Simulation summary

When CrPCl in No. 187 (at 4 GPa) is calculated with rev-vdW-DF2, the volumetric change is -9.826 %. When CdZnO2 in P3m1 is calculated with PET-OMat-S+D3(BJ) (machine-learned potential), the elastic constant C44 is 18.78 GPa, the ν_VRH is 0.395, the aggregate compressional wave velocity VP is 4.836 km s⁻¹, the aggregate shear-wave velocity VS is 2.015 km s⁻¹ and the θD from the mean sound velocity is 279.7 K. When SnCoNa2O4 in No. 7 is calculated with PBE+U, the a is 5.563 Å, the lattice constant b is 5.948 Å, the unit-cell edge length c is 9.216 Å and the cell angle beta (conventional cell) is 126.9 deg. When a sheet of WSeTe is calculated with DFT (PBE), the computed smallest valence-to-conduction band gap at the same k-point is 1.352 eV. We ran MACE-MPA-0 (machine-learned potential) on PdNi3Si4 in No. 6 (-2.4% uniaxial strain along [010]) and found that its cell volume per atom is 12.7 Å3/atom. We ran PET-OMat-S (machine-learned potential) on CoAgCu2 in P4/mmm (at 7.5 GPa) and found that its cell volume per atom is 12.5 Å3/atom. When HfSn2GeSi2N8 in No. 8 (-0.8% uniaxial strain along [001]) is calculated with SevenNet-0+D3(BJ) (machine-learned potential), the cell volume per atom is 11.0 Å3/atom. We ran r²SCAN+rVV10 on GaInSeTe in No. 164 (-1% biaxial strain in the (0001) plane) and found that its cell volume per atom is 29.5 Å3/atom. When Ba8P4OH2 in No. 139 is calculated with MACE-MPA-0 (machine-learned potential), the formation enthalpy is -1.08 eV/atom. When ScYSi2O7 in No. 5 (+2% uniaxial strain along [100], other dimensions held) is calculated with PBE+D3(BJ)-ATM, the computed smallest valence-to-conduction band gap at the same k-point is 4.851 eV. When manganese(II) selenide in No. 166 is calculated with DFT-LDA, the highest spin moment of any atom is 3.979 μB. In the lab, Ir3Hf (Pm-3m) shows a bulk modulus of 297.9 GPa (sound velocity). We ran DFT (PBE) on Ir3Hf in No. 221 and found that its bulk modulus K is 278 GPa.